Compound, Symmetry, System, Theory, Remark, Average volume per atom [Å³ per atom], expt.
GeSi₃V₂, Amm2, -, MS-PBEl, -, 13.1, -
Ti3MoAl2, P-3m1, -, DFT (LDA), -, 15.2, -
AsClTe, P6₃mc, -, r2SCAN+D3(BJ), -, 26.8, -
Cl₂CsI, R-3m, -, DFT-r2SCAN, -, 36.3, volume = 35.27 Å³/atom (diffraction)
CuAu-ordered AlAs₂Ga, -, at 4 GPa, DFT-HSE06, -, 21.8, -
CaBeSe2, Cm, -, DFT-PBEsol, -, 22.5, -
Ga₃In₃P₄Sb₂, Cm, -, PET-MAD-S 1.6 (machine-learned potential), -, 25.5, -
Cd₂Hg₃Te₈Zn₃, P3m1, -, DFT-PBEsol, -, 31.9, -
AuSrZn, Imma, -, DFT-PBEsol, -, 21.6, -
BiNbO₄, C2, -, DFT-HSE06, doubtful: two programs disagree under PBEsol, 15.5, BiNbO4 (P-1): volume = 13.55 Å³/atom (diffraction)
CdCu₂GeSSe₃, P1, -, r2SCANh, -, 22.2, -
SnSi2, I-4m2, -2% biaxial strain in the (001) plane, GFN1-xTB (tight binding), -, 24.7, -
AlN, R3m, at 5 GPa, DFT-r2SCAN, -, 10.2, AlN (P63mc) at ambient pressure: volume = 10.43 Å³/atom (diffraction)
SrPbSn2O6, R3, -0.8% uniaxial strain along [0001], PBEsol+D3(BJ), -, 14.6, -
KO₃Ta, Pm-3m, +1.2% uniaxial strain along [001], LAK, -, 13.0, "unstrained KO3Ta (Pm-3m): volume = 12.69 Å³/atom (298 K, diffraction)"
BaCaC4N4S4, C2, -, DFT-PBEsol, -, 19.0, -
Li₂Na₂SeTe, P4mm, -, DFT (LDA), -, 22.4, -
FeV₂, P-3m1, -, HISS+SOC, -, 11.7, -
Ba₂CaO₆Ru, I4/m, -, DFT-r2SCAN, not the ground state; doubtful, 14.5, -
Al₂GaZr, I4/mmm, -, PET-OMAD-S (machine-learned potential), -, 17.2, -
LaSiZn, P6₃/mmc, -, PET-OMat-S (machine-learned potential), -, 22.6, -
MnS₂Sc₂Se₂, P1, -, DFT-r2SCAN, -, 27.2, -
RhSiSr, P4/nmm, -, DFT-HSE06, -, 24.4, -
CaGePt, Imm2, -, SevenNet-0 (machine-learned potential), -, 20.5, CaGePt (Pnma): volume = 19.59 Å³/atom (diffraction)